{"formula": "Ga3AlP3Sb", "sg": "P3m1", "xc": "PBEsol", "calculated band gap [eV]": 0.00}
{"formula": "GeSi3C4", "sg": "Pmm2", "xc": "PBE0", "calculated band gap [eV]": 3.09}
{"formula": "Li2TaNbO6", "sg": "R3", "case": "+0.8% biaxial strain in the (0001) plane", "xc": "LDA", "calculated band gap [eV]": 3.47}
{"formula": "ScTi2V", "sg": "Pmm2", "xc": "PBEsol", "calculated band gap [eV]": 0.00}
{"formula": "LiGeTaO5", "sg": "C2/c", "xc": "HSE06@PBE", "calculated band gap [eV]": 5.78}
{"formula": "CuBiO2", "sg": "Immm", "case": "-2.25% biaxial strain in the (010) plane, other dimensions held", "xc": "PBEsol", "calculated band gap [eV]": 0.54}
{"formula": "V2O5", "sg": "C2/m", "case": "on the lattice of Ta2O5", "xc": "PBE+U", "calculated band gap [eV]": 1.18, "experiment": "unstrained V2O5 (Pmmn): band gap = 2.2 eV"}
{"formula": "WMoSe2Te2", "sg": "P3m1", "case": "+2.25% shear strain between [11-20] and [0001]", "xc": "LDA", "calculated band gap [eV]": 0.58}
{"formula": "CdZnSeTe", "sg": "P3m1", "case": "+2.4% uniaxial strain along [11-20]", "xc": "PBE", "calculated band gap [eV]": 0.00}
{"formula": "Mo2SSe3", "case": "sheet, +3.2% uniaxial strain along a shortest lattice vector, other dimensions held", "xc": "PBE", "calculated band gap [eV]": 1.28}
{"formula": "cubic cesium tin bromide", "xc": "LDA (VWN)", "calculated band gap [eV]": 0.61}
{"formula": "β-cristobalite silica", "sg": "Fd-3m", "xc": "HSE06@PBE", "calculated band gap [eV]": 7.14, "experiment": "SiO2 (amorphous, fused silica): band gap = 9.0 eV (298 K)"}
{"formula": "Nb4SiTe4", "case": "two-dimensional (2D) nanosheet", "xc": "PBE0@PBE", "remark": "doubtful: the step to a band edge, which was taken from another method's bands, may not hold here", "calculated band gap [eV]": 0.93}
{"formula": "GaN (gallium nitride)", "case": "at 3 GPa", "xc": "LDA", "calculated band gap [eV]": 1.83, "experiment": "GaN (wurtzite, P63mc) at ambient pressure: band gap = 3.4 eV (optical)"}
{"formula": "zinc-blende InP", "sg": "F-43m", "case": "+1% biaxial strain in the (001) plane", "xc": "LDA+SOC", "remark": "doubtful: the gap is so narrow that the bands may be crossed or inverted", "calculated band gap [eV]": 0.08, "experiment": "unstrained InP (cubic (-43m), F-43m): band gap = 1.35 eV"}
{"formula": "WMoS4", "sg": "P-3m1", "xc": "PBE0", "calculated band gap [eV]": 1.94, "experiment": "WMoS4 (alloy, P63/mmc): band gap = 1.4 eV (photoluminescence at ambient conditions)"}